DFT results

At the DFT-PBEsol level, Mo₆B₃C (space group Amm2) ((001) biaxial strain, ε∥ = -1.5%, ε⊥ = 0) (remark: without LO-TO splitting) shows a highest-frequency Γ mode without LO–TO splitting of 609 1/cm.
At the MACE-MPA-0 (machine-learned potential) level, ZrAgCuSn (space group F-43m) (remark: without LO-TO splitting) shows a highest-frequency Γ mode without LO–TO splitting of 149 1/cm.
According to MACE-MPA-0 (machine-learned potential), D022 VPd3 (space group I4/mmm) (+2% biaxial strain in the (001) plane, other dimensions held) (remark: without LO-TO splitting) has a highest-frequency Γ mode without LO–TO splitting of 173 1/cm.
At the rVV10 level, beta-As₂Te₃ (-0.8% biaxial strain parallel to (0001)) (remark: without LO-TO splitting) shows a highest-frequency Γ mode without LO–TO splitting of 187 1/cm. Experimentally, unstrained As2Te3 (R-3m) has a highest zone-centre phonon of 198.3 cm⁻¹ (powder, 295 K, Raman scattering).
At the DFT-r2SCAN level, BaCu₃O₄ (space group Cmmm) (under uniaxial strain of +3% in the [001] direction) (remark: without LO-TO splitting) shows a highest-frequency Γ mode without LO–TO splitting of 600 1/cm.
At the PET-OMAD-S (machine-learned potential) level, GaAlSb2 (space group P21/m) (remark: without LO-TO splitting) shows a highest-frequency Γ mode without LO–TO splitting of 317 1/cm.
At the MACE-MPA-0 (machine-learned potential) level, RuPt (space group P4/mmm) (sheared by +5.4% between the [100] and [001] axes) (remark: without LO-TO splitting) shows a highest-frequency Γ mode without LO–TO splitting of 188 1/cm.
According to DFT-r2SCAN, Ga₃NAs₂ (space group P3m1) (remark: without LO-TO splitting) has a highest-frequency Γ mode without LO–TO splitting of 580 1/cm.
At the GAM level, BaO2 (space group Cmcm) (remark: doubtful: it relaxed to a cell whose proportions differ from the given one's by over 8%; without LO-TO splitting) shows a highest-frequency Γ mode without LO–TO splitting of 833 1/cm. Experiment gives BaO2 (I4/mmm) a highest zone-centre phonon of 843 cm⁻¹ (powder, Raman).
According to DFT-r2SCAN, YInO₃ (space group Pnma) (+0.8% biaxial strain parallel to (010)) (remark: without LO-TO splitting) has a highest-frequency Γ mode without LO–TO splitting of 614 1/cm. Experimentally, unstrained YInO3 (P63cm) has a highest zone-centre phonon of 611 cm⁻¹ (powder, 295 K, Raman).
At the vdW-DF2 level, CSe (space group Pnma) (under 1 GPa) (remark: without LO-TO splitting) shows a highest-frequency Γ mode without LO–TO splitting of 985 1/cm.
According to DFT-PBEsol, Rb₂Zn₂OSe₂ (space group C2/m) (under uniaxial strain of -1% in the [100] direction) (remark: without LO-TO splitting) has a highest-frequency Γ mode without LO–TO splitting of 649 1/cm.
At the PET-MAD-S 1.6+D3(BJ) (machine-learned potential) level, Ba₄Ge₃O₁₀ (space group I4/mmm) (remark: without LO-TO splitting) shows a highest-frequency Γ mode without LO–TO splitting of 617 1/cm.
According to PET-MAD-S 1.6 (machine-learned potential), TiHfZr₂ (space group Cmmm) (remark: without LO-TO splitting) has a highest-frequency Γ mode without LO–TO splitting of 164 1/cm.
At the DFT-r2SCAN level, Zr₂GaSb₃ (space group P-4m2) (sheared by +2.4% between the [100] and [001] axes) (remark: without LO-TO splitting) shows a highest-frequency Γ mode without LO–TO splitting of 202 1/cm.
At the DFT-PBEsol level, In₄AlN₂Sb₃ (space group R3m) (remark: without LO-TO splitting) shows a highest-frequency Γ mode without LO–TO splitting of 666 1/cm.